Calculated properties

* ZnCl$_2$ (R$\bar{3}$m): rev-vdW-DF2 ρ$_{calc}$ 3.552 g/cm^3, average nearest-neighbor distance 2.473 Å, lattice constant a 3.562 Å, c 17.39 Å, average nearest-neighbor distance at the 6-coordinate Zn site 2.473 Å; vs experiment: ZnCl2 (phase not stated): density = 2.91 g/cm³
* Pt$_2$GeSi (Pmc2$_1$), +2% isotropic strain within the (001) plane: GGA-PBEsol lattice constant a 3.727 Å, b lattice parameter 6.143 Å, c 5.547 Å, ρ$_{calc}$ 12.84 g/cm^3, average nearest-neighbor distance 2.442 Å, smallest first-neighbour distance of germanium 2.497 Å
* TiTa$_5$C$_6$ (C2/m), (001)-plane biaxial strain: +2.4%, cell clamped out of plane: SevenNet-0 (machine-learned potential) strain-induced change in total energy 25.81 meV atom⁻¹, average of the two in-plane principal stresses (tension taken as positive) 14.83 GPa
* Fe$_2$BaP$_2$I$_2$ (Immm), ferromagnetic (001) planes stacked antiferromagnetically: GGA-PBEsol ρ$_{calc}$ 5.196 g/cm^3, average nearest-neighbor distance 2.386 Å
* BiNi$_2$AsO$_6$ (Cmcm): PBE+U atomic volume 13 Å^3/atom
* η2-AlCu (C2/m), +1.5% uniaxial strain along [001]: r²SCAN calculated band-gap energy 0.0 eV; vs experiment: unstrained AlCu (C2/m): band gap = 0 eV (metallic, no gap)
* NbInCs$_4$Br$_{12}$ (R$\bar{3}$m), under uniaxial strain of +1.6% in the [11$\bar{2}$0] direction, other dimensions fixed: GGA-PBE calculated smallest valence-to-conduction band gap at the same k-point 0.610 eV
* Sb$_2$STe$_2$ (R3m): PBE+D3 bulk modulus B 39 GPa
* SiGeP2O (P21): GGA-PBEsol atomic volume 19 Å^3/atom
* InYB$_2$N$_4$ (Cm): GGA-PBE (remark: doubtful) total (electronic + ionic) dielectric constant 13
* Al$_2$Ga$_6$P$_7$As (P3m1), +2.25% isotropic strain within the (0001) plane: r²SCAN lattice constant a 3.951 Å, c 25.28 Å, ρ$_{calc}$ 3.712 g/cm^3, average nearest-neighbor distance 2.382 Å, smallest first-neighbour distance of phosphorus 2.376 Å, longest P bond length in the first coordination shell 2.407 Å
* face-centered cubic Sc: r²SCAN polycrystalline transverse sound velocity 2.454 km s⁻¹, Θ$_D$ (elastic) 280.5 K; vs experiment: Sc (P63/mmc): transverse speed of sound = 3.07 km/s; Sc (phase not stated): Debye temperature = 360 K (calorimetric, from low-temperature heat capacity)
* rock-salt ScN (Fm-3m): GGA-PBEsol Poisson's ratio (Hill) 0.190, polycrystalline P-wave velocity 9.979 km s⁻¹, polycrystalline transverse sound velocity 6.174 km s⁻¹, Θ$_D$ (elastic) 907.9 K; vs experiment: Debye temperature = 721 K
* Al$_5$BN$_6$ (P3m1): LDA formation energy -1.5 eV per atom
* SnPbO$_2$, 2D sheet, +3.2% equibiaxial in-plane strain: WC harmonic average of the effective mass of holes over crystal directions 2.787 m_0, strain-induced change in total energy 13.94 meV atom⁻¹, mean in-plane 2D stress (positive = tensile) 1.692 N/m
* AuNb$_3$ (Pm$\bar{3}$n): GGA-PBEsol atomic volume 17 Å^3/atom; vs experiment: volume = 17.56 Å³/atom (diffraction)
* WSSe (P3m1): r2SCAN+rVV10 calculated band-gap energy 0.0 eV; vs experiment: WSSe (R3m): optical gap = 1.77 eV (film, 1 layer, 295 K, micro-photoluminescence peak)
* SnPbSrBaO$_6$ (P3m1): PBE+U harmonic average of the effective mass of holes over crystal directions 2.342 m_0
* ZnCd$_2$MgS$_4$ (Pm), -1.2% isotropic strain within the (001) plane: GGA-PBEsol calculated smallest valence-to-conduction band gap at the same k-point 1.657 eV
* Zn$_5$PbSeTe$_5$ (P3m1): MACE-MPA-0 (machine-learned potential) atomic volume 31 Å^3/atom
* Sn$_2$CdCa (P4/mmm), (001)-plane biaxial strain: +2.4%, cell clamped out of plane: RPBE density of states N(E) averaged over approximately E$_F$ ± 0.2 eV 0.416 states/eV per atom
* rock-salt CdS (Fm-3m): GGA-PBE ρ$_{calc}$ 5.803 g/cm^3, average nearest-neighbor distance 2.744 Å, lattice constant a 5.489 Å, average nearest-neighbor distance at the 6-coordinate S site 2.744 Å; vs experiment: a = 5.464 Å (powder); CdS (hexagonal, P63mc): density = 4.826 g/cm³ (single crystal, 298 K)
* CdI2-type HfS$_2$, (0001)-plane biaxial strain: -3%, cell clamped out of plane: HSE03 calculated band-gap energy 1.1 eV; vs experiment: HfS2 (P-3m1): band gap = 1.96 eV (n-type)
* Bi$_4$Sb$_2$Te$_9$ (C2/m), under uniaxial strain of -3% in the [010] direction: B3LYP calculated smallest valence-to-conduction band gap at the same k-point 0.672 eV
* ZnNi$_2$LaSi (I4mm): GGA-PBEsol density of states N(E) averaged over approximately E$_F$ ± 0.2 eV 0.845 states/eV per atom
* CrNbZrN$_3$ (Imm2), (001)-plane biaxial strain: -2.25%, cell clamped out of plane: GGA-PBEsol average nearest-neighbor distance 2.090 Å, smallest first-neighbour distance of niobium 2.110 Å, longest Nb bond length in the first coordination shell 2.233 Å
* ZnCd$_4$MgTe$_6$ (Cm), -0.5% isotropic strain within the (001) plane: LDA harmonic average of the effective mass of holes over crystal directions 0.177 m_0
* SnK$_2$Br$_6$ (P2$_1$/c): GGA-PBE formation energy -1.3 eV per atom; vs experiment: formation enthalpy = -1214 kJ/mol (at 298 K, by solution calorimetry)
* Bi$_2$TeSe (P3m1): rev-vdW-DF2 atomic volume 32 Å^3/atom
* HgSnPb$_2$Te$_4$ (P4mm): GGA-PBEsol (remark: doubtful) density of states N(E) averaged over approximately E$_F$ ± 0.4 eV 0.250 states/eV per atom
* WC-type MoN (P$\bar{6}$m2), under uniaxial strain of -1% in the [1$\bar{1}$00] direction: r²SCAN lowest Γ-point phonon frequency excluding acoustic modes (imaginary reported as negative) 493.2 cm^-1
* ScAlN2 (P-6m2), on the lattice of GaAlN2: GGA-PBE average nearest-neighbor distance 1.917 Å, average nearest-neighbor distance at the 3-coordinate Sc site 1.917 Å